First-principles data

TiPdPt in P63/mmc | PBEsol | electronic density of states near the Fermi level (within about 0.2 eV) 0.749 states/eV per atom | arithmetic mean of the Voigt and Reuss shear moduli 56.48 GPa | Young's modulus (Voigt–Reuss–Hill average) 155.5 GPa | elastic stiffness c11 322.2 GPa | elastic stiffness c12 197.4 GPa | elastic stiffness c13 121.5 GPa
L12 TiPt3 in Pm-3m, +2% uniaxial strain along [111] | r2SCAN | electronic density of states near the Fermi level (within about 0.2 eV) 0.369 states/eV per atom | mean carrier speed at the Fermi energy 2.718 10⁵ m/s | strain energy per atom 6.677 meV atom⁻¹ | uniaxial stress σ (positive in tension) 7.006 GPa
AlAgRu4Mo2 in R-3m, No. 166, -3.6% uniaxial strain along [0001], other dimensions held | LDA | electronic density of states near the Fermi level (within about 0.2 eV) 0.349 states/eV per atom
Sn2Ti in I4/mmm, No. 139 | HSE06 | electronic density of states near the Fermi level (within about 0.2 eV) 0.829 states/eV per atom | mean carrier speed at the Fermi energy 5.016 10⁵ m/s
MnCo2Ge in Fm-3m, +1.6% uniaxial strain along [111] | r2SCAN | electronic density of states near the Fermi level (within about 0.2 eV) 0.328 states/eV per atom | mean carrier speed at the Fermi energy 5.315 10⁵ m/s | spin polarization around the Fermi energy 75.47 % | largest single-site spin moment (m_max) 3.260 μB | strain energy per atom 3.063 meV atom⁻¹ | uniaxial stress σ (positive in tension) 5.196 GPa; vs experiment: unstrained MnCo2Ge (L21, Fm-3m): ordered moment = 3.6 μB (for Mn)
Si3C2 in Cm, No. 8, +1.6% biaxial strain in the (001) plane | GFN1-xTB (tight binding) | electronic density of states near the Fermi level (within about 0.2 eV) 0.226 states/eV per atom | strain energy per atom 0.928 meV atom⁻¹ | mean in-plane stress σ∥ (positive = tensile) 0.965 GPa
ScCaS2 in R-3m, No. 166 | LDA | electronic density of states near the Fermi level (within about 0.2 eV) 0.392 states/eV per atom | mean carrier speed at the Fermi energy 5.467 10⁵ m/s
FeMn2Ge in F-43m, No. 216 | HSE06 | electronic density of states near the Fermi level (within about 0.2 eV) 0.455 states/eV per atom | spin polarization around the Fermi energy -62.46 % | largest single-site spin moment (m_max) 4.191 μB
LiPtF6 in R-3 | OFR2 | electronic density of states near the Fermi level (within about 0.2 eV) 1.038 states/eV per atom
Pb2Pd in I4/mcm, No. 140 | HSE12s | electronic density of states near the Fermi level (within about 0.2 eV) 0.408 states/eV per atom
InCu2 in Cmcm, No. 63, +1.5% biaxial strain in the (001) plane, other dimensions held | r²SCAN+D3(BJ)-ATM | electronic density of states near the Fermi level (within about 0.2 eV) 0.269 states/eV per atom | strain energy per atom 3.847 meV atom⁻¹ | mean in-plane stress σ∥ (positive = tensile) 2.668 GPa
eta-AuSn4 in Ccce | TM | electronic density of states near the Fermi level (within about 0.2 eV) 0.440 states/eV per atom
NiCoZrSi2 in I-4m2, No. 119, -2% uniaxial strain along [001] | LAK | electronic density of states near the Fermi level (within about 0.2 eV) 0.335 states/eV per atom | spin polarization around the Fermi energy 10.29 % | largest single-site spin moment (m_max) 1.191 μB
nickel germanide in P6/mmm, No. 191 | HSE06 | electronic density of states near the Fermi level (within about 0.2 eV) 0.451 states/eV per atom | ΔE relative to Pnma 116.0 meV atom⁻¹
La2PdCuGe2 in P-6m2, on the lattice of La2NiCuGe2 | LAK | electronic density of states near the Fermi level (within about 0.2 eV) 0.338 states/eV per atom
In2Ir3Zr2 in R-3m, No. 166 | LDA | electronic density of states near the Fermi level (within about 0.2 eV) 0.337 states/eV per atom
CuCd2Pt3 in P-3m1, No. 164 | r²SCAN+SOC | electronic density of states near the Fermi level (within about 0.2 eV) 0.538 states/eV per atom
FeAu2Cu in P4/mmm | TM | electronic density of states near the Fermi level (within about 0.2 eV) 0.611 states/eV per atom | mean carrier speed at the Fermi energy 5.129 10⁵ m/s | spin polarization around the Fermi energy -51.63 % | largest single-site spin moment (m_max) 2.935 μB
PtV3N in Pm-3m, No. 221 | HSE12s | electronic density of states near the Fermi level (within about 0.2 eV) 0.753 states/eV per atom | elastic stiffness c11 110.5 GPa | elastic stiffness c12 326.0 GPa | elastic stiffness c44 73.38 GPa
In2B3P5 in Imm2, No. 44, on the lattice of Ga2B3P5 | PBEsol+SOC | electronic density of states near the Fermi level (within about 0.2 eV) 0.058 states/eV per atom
B20 manganese monosilicide in P213, No. 198, +0.75% biaxial strain in the (001) plane | r2SCAN | electronic density of states near the Fermi level (within about 0.2 eV) 0.279 states/eV per atom | spin polarization around the Fermi energy -53.51 % | largest single-site spin moment (m_max) 2.271 μB | strain energy per atom 1.617 meV atom⁻¹ | mean in-plane stress σ∥ (positive = tensile) 2.850 GPa; vs experiment: unstrained MnSi (P213): ordered moment = 0.4 μB (for Mn, roughly, in the limit of 0 K)
Zn4MoZr in F-43m, No. 216, -0.5% biaxial strain in the (111) plane | HSE06 | electronic density of states near the Fermi level (within about 0.2 eV) 0.325 states/eV per atom | strain energy per atom 0.663 meV atom⁻¹ | mean in-plane stress σ∥ (positive = tensile) -1.456 GPa
GaNi2Lu2 in Immm, No. 71 | HSE06 | electronic density of states near the Fermi level (within about 0.2 eV) 0.394 states/eV per atom
TiHfCN in Pmma, No. 51 | WC | electronic density of states near the Fermi level (within about 0.2 eV) 0.428 states/eV per atom